In the lab, TaS2 (Fmm2) at ambient pressure shows a volume of 35.06 Å³/atom (diffraction). r²SCAN+D3(BJ) gives TaS₂ (tantalum disulfide) (R3̄m) (pressurized to 6 GPa) a cell volume per atom of 18 Å^3/atom.
DFT-PBEsol gives NbIr₂Al₃ (P4/mmm) a cell volume per atom of 14 Å^3/atom.
DFT-HSE06 gives Na₄GaI₅ (C2/m) a cell volume per atom of 35 Å^3/atom.
When BaTi2O5 (C2) is measured, the volume is 12.70 Å³/atom (293 K, diffraction). DFT-r2SCAN gives BaTi₂O₅ (barium dititanate) (Pnma) a cell volume per atom of 14 Å^3/atom.
SevenNet-l3i5 (machine-learned potential) predicts that zincblende beryllium sulfide (under biaxial strain of +1% in the (001) plane) has a cell volume per atom of 15 Å^3/atom.
DFT-PBEsol predicts that HfAlPd₆ (P4/mmm) has a cell volume per atom of 15 Å^3/atom.
DFT-PBEsol gives VPt₂Al₄ (R3̄m) (remark: not the ground state) a cell volume per atom of 15 Å^3/atom.
DFT-r2SCAN gives AlZr₄In₅ (P4/mmm) a cell volume per atom of 22 Å^3/atom.
DFT-PBEsol gives Ag₂HfSO₆ (Fm3̄m) a cell volume per atom of 10 Å^3/atom.
MACE-MPA-0 (machine-learned potential) gives Pt5Zn3 (Cmmm) a cell volume per atom of 15 Å^3/atom.
DFT-r2SCAN predicts that UCoGa (P6̄2m) (remark: doubtful) has a cell volume per atom of 17 Å^3/atom.
DFT-PBEsol gives SnGe₃C₆ (Imm2) a cell volume per atom of 11 Å^3/atom.
rVV10 gives NbSn₂Te₆ (C2/m) a cell volume per atom of 33 Å^3/atom.
PET-MAD-S 1.6 (machine-learned potential) predicts that epsilon-iron monosilicide (under biaxial strain of -1.5% in the (110) plane) has a cell volume per atom of 10 Å^3/atom.
DFT (LDA) gives Al₆O (R3̄m) a cell volume per atom of 21 Å^3/atom.
When unstrained CV2 (Pbcn) is measured, the volume is 10.99 Å³/atom (diffraction). GFN1-xTB (tight binding) gives orthorhombic CV₂ (uniaxial strain ε = +2% along [100]) a cell volume per atom of 11 Å^3/atom.